Within GGA-PBEsol, As substituting for Ge in Ca3PdIn3Ge2 in P31m (1 in 6) (remark: doubtful: the k-mesh, or the interpolation on it, may be too coarse) is found to have a density of states within about 0.4 eV of the Fermi energy of 0.284 states/eV per atom.
A neutral Ni antisite on the Co site (Ni_Co) (next to 5 Co, 3 Ge, 3 Ni and 2 Si) in Co3NiSiGe in #31 (24-atom cell) was studied in HSE12s, where its density of states within about 0.4 eV of the Fermi energy equals 0.219 states/eV per atom, its spin polarisation of the electronic states near the Fermi level equals -2.44 %, its total magnetic moment per cell equals 16.87 μB and its largest local spin magnetic moment μ_spin equals 1.809 μB.
La3ScPd12 in #123 was studied in MGGAC, where its density of states within about 0.4 eV of the Fermi energy equals 0.321 states/eV per atom.
Substitutional Pt on the Ni site (Pt_Ni) in eta-Ti4Ni2O (1 in 8) was studied in GGA-PBEsol, where its density of states within about 0.4 eV of the Fermi energy equals 1.039 states/eV per atom.
Within GAM, a neutral Zn vacancy in Cu2ZnAlSe4 in I-42m (32-atom cell) is found to have a density of states within about 0.4 eV of the Fermi energy of 0.593 states/eV per atom.
Within HSE06 hybrid DFT, substitutional Ir on the Co site (Ir_Co) (site 2 of 3) in Sr2RuCo3Ge4 in #21 (1 in 9) is found to have a density of states within about 0.4 eV of the Fermi energy of 0.251 states/eV per atom.
A neutral Ga-site vacancy (V_Ga) (next to 1 N) in Ga2AlN2P in #156 (24-atom cell) was studied in r2SCAN meta-GGA, where its density of states within about 0.4 eV of the Fermi energy equals 0.133 states/eV per atom.
Hf6PdIn2 in #189 was studied in r2SCAN meta-GGA, where its density of states within about 0.4 eV of the Fermi energy equals 0.854 states/eV per atom.
Cu2Sb-type manganese aluminum germanide in #129 was studied in DFT-LDA, where its density of states within about 0.4 eV of the Fermi energy equals 0.465 states/eV per atom, its spin polarisation of the electronic states near the Fermi level equals 2.97 % and its largest local spin magnetic moment μ_spin equals 2.412 μB. Measurements on MnAlGe (P4/nmm) find an ordered moment of 1.4 μB (powder, for Mn, neutron diffraction).
A neutral La self-interstitial (La_i) in LaTa6Sn6 in #191 (26-atom cell) was studied in r²SCAN+SOC, where its density of states within about 0.4 eV of the Fermi energy equals 0.403 states/eV per atom.
Within GGA-PBEsol, neutral C in an interstitial position (C_i) in Sc4Ru3Co in #139 (32-atom cell) (remark: doubtful) is found to have a density of states within about 0.4 eV of the Fermi energy of 0.724 states/eV per atom.
Within r²SCAN+D3(BJ), YTa7Se4 in #38 (middle pair) is found to have a density of states within about 0.4 eV of the Fermi energy of 0.552 states/eV per atom.
Hf5ScRu4Ga2 in #139 was studied in GGA-PBEsol, where its density of states within about 0.4 eV of the Fermi energy equals 0.483 states/eV per atom, its arithmetic mean of the Voigt and Reuss shear moduli equals 70.23 GPa, its Hill Young's modulus EH equals 184.7 GPa, its frequency of the highest optical mode at Γ in the computed cell equals 264.1 1/cm, its E_mix (ref. Sc3Ru2Ga and Hf3Ru2Ga, both P4/mmm) equals -14.07 meV per atom and its polycrystalline Poisson's ratio ν (Hill average) equals 0.315.
Within DFT-LDA, Y3Ru3Ga8 in #12 is found to have a density of states within about 0.4 eV of the Fermi energy of 0.540 states/eV per atom.
Cd substituting for Nb in Nb3Ir in Pm-3n (1 in 24) was studied in r²SCAN+SOC, where its density of states within about 0.4 eV of the Fermi energy equals 0.646 states/eV per atom.
Within GGA-PBEsol, substitutional Li on the Mg site (Li_Mg) in Mg2PdBi in #123 (1 in 16) is found to have a density of states within about 0.4 eV of the Fermi energy of 0.348 states/eV per atom.
Within HSE06 hybrid DFT, a neutral Zr vacancy (8-fold site) in Zr5Sn3S in P63/mcm (36-atom cell) is found to have a density of states within about 0.4 eV of the Fermi energy of 0.449 states/eV per atom.
Substitutional Mn on the Ir site (Mn_Ir) in Ti3IrO in #63 (1 in 6) was studied in r2SCAN meta-GGA, where its density of states within about 0.4 eV of the Fermi energy equals 0.588 states/eV per atom.
Within HSE06 hybrid DFT, LaPdAs in #63 (remark: doubtful: the average over energy may be far from the value at the Fermi level itself, and can even change the other way) is found to have a density of states within about 0.4 eV of the Fermi energy of 0.374 states/eV per atom.
Within rev-vdW-DF2, HfMoGa6 in P4/mmm is found to have a density of states within about 0.4 eV of the Fermi energy of 0.420 states/eV per atom.
Within AM05, Ti2WMn3 in #123 is found to have a density of states within about 0.4 eV of the Fermi energy of 0.693 states/eV per atom, a spin polarisation of the electronic states near the Fermi level of -21.14 % and a largest local spin magnetic moment μ_spin of 0.718 μB.
A neutral Y antisite on the Cu site (Y_Cu) in CaYCu2Ge2 in #164 (24-atom cell) was studied in r²SCAN+SOC, where its density of states within about 0.4 eV of the Fermi energy equals 0.342 states/eV per atom.
Within HSE06 hybrid DFT, a neutral La self-interstitial (La_i) in La3Ag3In in #2 (28-atom cell) is found to have a density of states within about 0.4 eV of the Fermi energy of 0.747 states/eV per atom.
Substitutional Sr on the La site (Sr_La) in LaYRu2Si2 in #99 (25% Sr) was studied in vdW-DF-cx, where its density of states within about 0.4 eV of the Fermi energy equals 0.640 states/eV per atom.
Within DFT-LDA, substitutional As on the Te site (As_Te) (next to 3 Re) in TaRe3S4Te4 in #160 (1 in 16) is found to have a density of states within about 0.4 eV of the Fermi energy of 0.410 states/eV per atom.
Ta8Rh2GaSn in #89 was studied in optPBE-vdW, where its density of states within about 0.4 eV of the Fermi energy equals 0.896 states/eV per atom.
Au5Sn in #155 was studied in GGA-PBEsol, where its density of states within about 0.4 eV of the Fermi energy equals 0.282 states/eV per atom.
Within r2SCAN meta-GGA, Sn3Ge3Si5C in #8 is found to have a density of states within about 0.4 eV of the Fermi energy of 0.088 states/eV per atom and an E_mix (ref. Sn6Si5C and Ge6Si5C, both Cm) of -0.709 meV per atom.
Within vdW-DF3-opt2, substitutional Hf on the La site (Hf_La) in LaScZn2 in #123 (1 in 8) is found to have a density of states within about 0.4 eV of the Fermi energy of 0.949 states/eV per atom.
A neutral Ni antisite on the Y site (Ni_Y) in YNiCuZn in #160 (32-atom cell) was studied in GGA-PBEsol, where its density of states within about 0.4 eV of the Fermi energy equals 0.589 states/eV per atom.
Within r²SCAN+D3(BJ), Pt4Se6TeS in Cm is found to have a density of states within about 0.4 eV of the Fermi energy of 0.238 states/eV per atom and an E_mix (ref. Pt2Se3Te and Pt2Se3S, both C2/m) of 3.217 meV per atom.
Within HSE06 hybrid DFT, Mg substituting for In (site 1 of 2) in InSb-IV in Cmcm (1 in 12) (remark: doubtful) is found to have a density of states within about 0.4 eV of the Fermi energy of 0.260 states/eV per atom.